DFT results

[DFT-PBEsol] BeNaAs (P-6m2): volume per atom = 18.9 Å³/atom; vs measured: BeNaAs (P63/mmc): volume 18.85 Å³/atom (diffraction)
[DFT-PBEsol] GaMn2Cr (Fm-3m), biaxially strained by +1.2% in the (001) plane (remark: doubtful): volume per atom = 11.5 Å³/atom